TiMnCoSn (F4̄3m), +3% biaxial strain in the (001) plane, other dimensions held
functional: r²SCAN
remark: without LO-TO splitting
highest zone-center phonon frequency: 258 cm⁻¹

Ca₂Na₂SeTeF₂ (P4mm)
functional: PBEsol
remark: without LO-TO splitting
highest zone-center phonon frequency: 317 cm⁻¹

TiAl3-type VPt₃, +1% biaxial strain in the (100) plane
functional: PBEsol
remark: without LO-TO splitting
highest zone-center phonon frequency: 180 cm⁻¹

LaScPt₂ (Amm2)
functional: PET-MAD-S 1.6 (machine-learned potential)
remark: without LO-TO splitting
highest zone-center phonon frequency: 176 cm⁻¹

MgSiS3 (R-3)
functional: r²SCAN+D3(BJ)
remark: without LO-TO splitting
highest zone-center phonon frequency: 469 cm⁻¹

TiAgCuSn (F4̄3m)
functional: vdW-DF2
remark: without LO-TO splitting
highest zone-center phonon frequency: 133 cm⁻¹

AlS (Pnnm)
functional: r²SCAN
remark: without LO-TO splitting
highest zone-center phonon frequency: 505 cm⁻¹

Zr2P2O (C2/m), -3% biaxial strain in the (100) plane, other dimensions held
functional: PBEsol
remark: without LO-TO splitting
highest zone-center phonon frequency: 613 cm⁻¹

Ta₂NbIr (Fm3̄m)
functional: rVV10
remark: without LO-TO splitting
highest zone-center phonon frequency: 232 cm⁻¹

LaY3Pd4O10 (Pm), +1.2% biaxial strain in the (001) plane
functional: PBEsol
remark: without LO-TO splitting
highest zone-center phonon frequency: 593 cm⁻¹

SrMg₂TeO₆ (R3̄)
functional: HSE06
remark: without LO-TO splitting
highest zone-center phonon frequency: 767 cm⁻¹

Ga₇As₅Sb₂ (I4̄m2)
functional: r²SCAN
remark: without LO-TO splitting
highest zone-center phonon frequency: 269 cm⁻¹

Ba2PbF6 (Immm), +0.8% biaxial strain in the (010) plane
functional: PBEsol
remark: without LO-TO splitting
highest zone-center phonon frequency: 306 cm⁻¹

Ir₄NiAu (P4/mmm)
functional: MACE-MPA-0 (machine-learned potential)
remark: without LO-TO splitting
highest zone-center phonon frequency: 218 cm⁻¹

Ti₂ZrVGe₂ (P4̄m2)
functional: LDA
remark: without LO-TO splitting
highest zone-center phonon frequency: 320 cm⁻¹

Li₂TlInI₄ (P2/m)
functional: PBEsol
remark: without LO-TO splitting
highest zone-center phonon frequency: 212 cm⁻¹

Ta₈AlGaGe₂ (P422), -1.2% biaxial strain in the (001) plane
functional: PET-OMAD-S (machine-learned potential)
remark: without LO-TO splitting
highest zone-center phonon frequency: 402 cm⁻¹

CsRbH₂S₂ (Pm)
functional: r²SCAN
remark: without LO-TO splitting
highest zone-center phonon frequency: 2661 cm⁻¹

CaAg₂AlS₄ (I4̄2m)
functional: SevenNet-0 (machine-learned potential)
remark: without LO-TO splitting
highest zone-center phonon frequency: 401 cm⁻¹

Cs₂K₂ZnAs₂ (R3̄m), on the lattice of Cs2K2ZnSb2
functional: r²SCAN
remark: without LO-TO splitting
highest zone-center phonon frequency: 292 cm⁻¹

Nb₄Mn (I4/m)
functional: HISS
remark: without LO-TO splitting
highest zone-center phonon frequency: 264 cm⁻¹

Ag₂HgGeSe₃Te (Cm), at 4 GPa
functional: PBEsol
remark: without LO-TO splitting
highest zone-center phonon frequency: 293 cm⁻¹

V₅WC₃ (P3m1)
functional: PBEsol
remark: without LO-TO splitting
highest zone-center phonon frequency: 714 cm⁻¹

MnCu₄In (F4̄3m), +3% uniaxial strain along [110], other dimensions held
functional: PET-OMat-S (machine-learned potential)
remark: without LO-TO splitting
highest zone-center phonon frequency: 301 cm⁻¹

Sn₂Sb₂Te₅ (Cm)
functional: PET-OMat-S (machine-learned potential)
remark: without LO-TO splitting
highest zone-center phonon frequency: 132 cm⁻¹

MoPt2-type VPt₂
functional: HSEsol
remark: without LO-TO splitting
highest zone-center phonon frequency: 247 cm⁻¹

PF5 (P63/mmc)
functional: HSE06+D3
remark: without LO-TO splitting
highest zone-center phonon frequency: 1007 cm⁻¹

Si3C2 (Cm), +1.6% biaxial strain in the (001) plane
functional: MEAM (force field)
remark: doubtful: it relaxed to a cell whose proportions differ from the given one's by over 8%; without LO-TO splitting
highest zone-center phonon frequency: 1284 cm⁻¹

BAlAs₂ (Pmm2), +1.5% biaxial strain in the (001) plane
functional: r²SCAN
remark: without LO-TO splitting
highest zone-center phonon frequency: 615 cm⁻¹

Cl (I4/m)
functional: LDA
remark: without LO-TO splitting
highest zone-center phonon frequency: 373 cm⁻¹
experimental value: Cl (Cmce): highest zone-centre phonon = 540 cm⁻¹ (15 K, Raman spectroscopy)

Pb₂TeCl₂ (P3̄m1)
functional: PBEsol
remark: without LO-TO splitting
highest zone-center phonon frequency: 166 cm⁻¹

RhAl₃S₆ (R3̄)
functional: PET-OMat-S (machine-learned potential)
remark: without LO-TO splitting
highest zone-center phonon frequency: 384 cm⁻¹